| compound | space group | case | theory | remark | calculated VBM–CBM gap [eV] | experimental value |
|---|---|---|---|---|---|---|
| LaMn2 | No. 227 | on the lattice of LaAl2 | HSE06 hybrid DFT | - | 0.00 | - |
| LiYbGa | No. 187 | - | r2SCAN meta-GGA | 4f levels left out | 0.00 | - |
| SnSiSe | No. 129 | - | DFT-LDA | - | 0.00 | - |
| CuNbO3 | No. 14 | - | mBJ | - | 0.49 | CuNbO3 (C2/m): band gap = 1.89 eV (powder, diffuse reflectance) |
| LiLaTi2O6 | R3 | - | DD-RSH-CAM | - | 5.21 | - |
| CaNb2O5 | No. 59 | - | DFT (PBEsol) | doubtful: a missing or small moment may come from starting with too little spin, or none | 0.00 | - |
| K2ScAlF4Cl4 | No. 139 | - | HSE06 hybrid DFT | - | 6.08 | - |
| KYHfTiO6 | F-43m | at 8 GPa | QSGW | - | 4.97 | - |
| tetragonal dimolybdenum nitride | - | - | r²SCAN+rVV10 | - | 0.00 | Mo2N (phase not stated): band gap = 0 eV (a metal, no gap) |
| Ti7Ni | Im-3m | - | HSE06 hybrid DFT | - | 0.00 | - |
| BaSe (barium selenide) | No. 221 | - | HSE06 hybrid DFT | - | 2.11 | BaSe (Fm-3m): band gap = 3.7 eV |
| CuInTe2 | I-42d | - | HSE06 hybrid DFT | - | 1.03 | band gap = 1.06 eV |